Calculated properties

Crystal  Space group  Case  experiment  Theory  Remark  net magnetization [μ_B/atom]
Mg2Sc2MoWO8  #12  -0.75% uniaxial strain parallel to [010]  -  DFT (PBEsol)  not the ground state  0.00
WCo2Ni  #123  in the unit cell of TiCo2Ni  -  r2SCAN-L  -  0.00
C38-type manganese aluminum germanide  -  pressurized to 20 GPa  MnAlGe (P4/nmm): net moment 0.567 μB/atom (extrapolated to 0 K, by magnetisation measurements, on a single crystal)  r2SCAN+rVV10  -  0.72
Ti3IrCo2  #123  -  -  r2SCAN meta-GGA  -  0.42
Gd3AlC  #221  -2.4% isotropic strain within the (001) plane  -  HSE06 hybrid DFT  -  4.24
Zr2VCrGe2  #71  -  -  r2SCAN+SOC  doubtful  0.10
MnNi7  #225  -1.5% isotropic strain within the (001) plane  -  r2SCAN meta-GGA  -  1.05
CoCuAl2  #123  -  -  LDA+SOC  -  0.00